## Ba6MgHg (I4/mmm)
HSE03 results
density of electronic states g(E) within roughly 0.2 eV on either side of the Fermi level: 1.189 states/eV per atom
VRH shear modulus G: 7.70 GPa
polycrystalline Young's modulus (Hill): 18.75 GPa
elastic stiffness c11: 21.10 GPa
elastic stiffness c12: 7.26 GPa
elastic stiffness c13: 6.86 GPa

## PtCu3 (P4/nmm), ε_biax = -2.4% in the (001) plane
TM results
density of electronic states g(E) within roughly 0.2 eV on either side of the Fermi level: 0.518 states/eV per atom

## Ga2AlN2Sb (Imm2), using the Ga2AlN2As cell parameters
r2SCAN results
density of electronic states g(E) within roughly 0.2 eV on either side of the Fermi level: 0.203 states/eV per atom

## V2TiSi2C5 (P3m1), +0.5% biaxial strain in the (0001) plane
mBEEF results
remark: doubtful: the average over energy may be far from the value at the Fermi level itself, and can even change the other way
density of electronic states g(E) within roughly 0.2 eV on either side of the Fermi level: 0.386 states/eV per atom

## VB3 (R-3m)
SCAN results
density of electronic states g(E) within roughly 0.2 eV on either side of the Fermi level: 0.150 states/eV per atom

## Y2Cr2C3 (C2/m)
PBEsol results
density of electronic states g(E) within roughly 0.2 eV on either side of the Fermi level: 0.651 states/eV per atom

## PdIn2F5 (P4/mmm), ε_biax = +2% in the (001) plane
LDA results
density of electronic states g(E) within roughly 0.2 eV on either side of the Fermi level: 0.070 states/eV per atom

## CrMnPt6 (P4/mmm)
PBEsol results
density of electronic states g(E) within roughly 0.2 eV on either side of the Fermi level: 1.147 states/eV per atom
spin polarisation of the electronic states near the Fermi level: 50.32 %
maximum site-projected spin moment: 3.617 μ_B

## CrC2 (P6/mmm)
PBEsol results
remark: not the ground state
density of electronic states g(E) within roughly 0.2 eV on either side of the Fermi level: 0.667 states/eV per atom
mean Fermi velocity ⟨v_F⟩: 2.688 10⁵ m/s
spin polarisation of the electronic states near the Fermi level: 35.84 %
maximum site-projected spin moment: 1.998 μ_B
magnetocrystalline anisotropy energy (positive for an easy axis): -0.056 meV atom⁻¹
uniaxial magnetocrystalline anisotropy constant K_u (positive for easy axis): -1.167 MJ/m³

## 1T-niobium disulfide (P-3m1)
TPSS results
density of electronic states g(E) within roughly 0.2 eV on either side of the Fermi level: 0.602 states/eV per atom
mean Fermi velocity ⟨v_F⟩: 4.476 10⁵ m/s

## Sr2ZnBN3 (P4/mmm)
BEEF-vdW results
density of electronic states g(E) within roughly 0.2 eV on either side of the Fermi level: 0.107 states/eV per atom

## LaYSbAs (R3m)
optB88-vdW results
density of electronic states g(E) within roughly 0.2 eV on either side of the Fermi level: 0.143 states/eV per atom

## MoPt3Cu2 (P4/mmm)
PBEsol+SOC results
density of electronic states g(E) within roughly 0.2 eV on either side of the Fermi level: 0.662 states/eV per atom

## BaCuZnAl (R3m)
PBEsol results
density of electronic states g(E) within roughly 0.2 eV on either side of the Fermi level: 0.583 states/eV per atom
mean Fermi velocity ⟨v_F⟩: 4.623 10⁵ m/s

## MnNiZn2 (I4/mmm), at 3 GPa
HSE06 results
remark: doubtful: it relaxed to a cell whose proportions differ from the given one's by over 8%
density of electronic states g(E) within roughly 0.2 eV on either side of the Fermi level: 0.234 states/eV per atom
spin polarisation of the electronic states near the Fermi level: 3.55 %
maximum site-projected spin moment: 4.266 μ_B

## Ta2Co (I4/mcm)
rMS-RPBEl results
density of electronic states g(E) within roughly 0.2 eV on either side of the Fermi level: 0.846 states/eV per atom

## BaPt2P (I41/amd)
LDA results
density of electronic states g(E) within roughly 0.2 eV on either side of the Fermi level: 0.363 states/eV per atom

## Fe2PtPdNi2 (P4/mmm)
SCAN results
density of electronic states g(E) within roughly 0.2 eV on either side of the Fermi level: 0.905 states/eV per atom
spin polarisation of the electronic states near the Fermi level: -63.98 %
maximum site-projected spin moment: 3.128 μ_B

## CoCuAs (P4/nmm)
LDA results
density of electronic states g(E) within roughly 0.2 eV on either side of the Fermi level: 0.875 states/eV per atom
maximum site-projected spin moment: 0.000 μ_B

## NbMnC (P-62m)
TM results
density of electronic states g(E) within roughly 0.2 eV on either side of the Fermi level: 0.570 states/eV per atom

## Hf4MgC2As (P-6m2), +0.8% uniaxial strain along [0001]
PBEsol results
density of electronic states g(E) within roughly 0.2 eV on either side of the Fermi level: 0.623 states/eV per atom
strain energy E_s: 0.505 meV atom⁻¹
uniaxial stress (tension positive): 1.372 GPa

## TaMoAuAl5 (Pmm2), ε_biax = +0.5% in the (100) plane
TM results
density of electronic states g(E) within roughly 0.2 eV on either side of the Fermi level: 0.297 states/eV per atom

## L10 NiFe (P4/mmm), +3.38% shear strain between [100] and [001]
r2SCAN results
density of electronic states g(E) within roughly 0.2 eV on either side of the Fermi level: 0.607 states/eV per atom
mean Fermi velocity ⟨v_F⟩: 5.222 10⁵ m/s
spin polarisation of the electronic states near the Fermi level: -56.19 %
maximum site-projected spin moment: 2.928 μ_B
strain energy E_s: 4.508 meV atom⁻¹
σ_shear: 3.940 GPa
measured: unstrained NiFe (alloy, Fm-3m): ordered moment 2.6 μB (for Fe, neutron diffuse scattering)

## MnCu4S5 (I-4), -2% biaxial strain in the (001) plane
BEEF-vdW results
density of electronic states g(E) within roughly 0.2 eV on either side of the Fermi level: 0.506 states/eV per atom
spin polarisation of the electronic states near the Fermi level: 31.28 %
maximum site-projected spin moment: 1.803 μ_B

## Ta2Nb2CN3 (Cm), -1% uniaxial strain parallel to [100]
PBEsol results
density of electronic states g(E) within roughly 0.2 eV on either side of the Fermi level: 0.311 states/eV per atom
strain energy E_s: 1.867 meV atom⁻¹
uniaxial stress (tension positive): -5.546 GPa

## Ti5WMn4 (P4/mmm), pressure: 12 GPa
PBEsol results
density of electronic states g(E) within roughly 0.2 eV on either side of the Fermi level: 1.049 states/eV per atom

## Mg6SnAl (P4/mmm), ε_biax = +1% in the (100) plane
MVS results
density of electronic states g(E) within roughly 0.2 eV on either side of the Fermi level: 0.341 states/eV per atom

## Ni4Zn3 (I4/mmm)
PBEsol results
density of electronic states g(E) within roughly 0.2 eV on either side of the Fermi level: 0.863 states/eV per atom

## zirconium triselenide (ZrSe3) (Cmcm), using the TiSe3 cell parameters
rev-vdW-DF2 results
density of electronic states g(E) within roughly 0.2 eV on either side of the Fermi level: 0.295 states/eV per atom

## TaSiC2 (Pmm2)
PBEsol results
density of electronic states g(E) within roughly 0.2 eV on either side of the Fermi level: 0.337 states/eV per atom
mean Fermi velocity ⟨v_F⟩: 3.930 10⁵ m/s

## Ni2In (Cmcm)
LDA results
density of electronic states g(E) within roughly 0.2 eV on either side of the Fermi level: 0.716 states/eV per atom

## HfVMo2N4 (P3m1), under biaxial strain of +1% in the (0001) plane, other dimensions fixed
r2SCAN-L results
remark: doubtful: the average over energy may be far from the value at the Fermi level itself, and can even change the other way
density of electronic states g(E) within roughly 0.2 eV on either side of the Fermi level: 0.478 states/eV per atom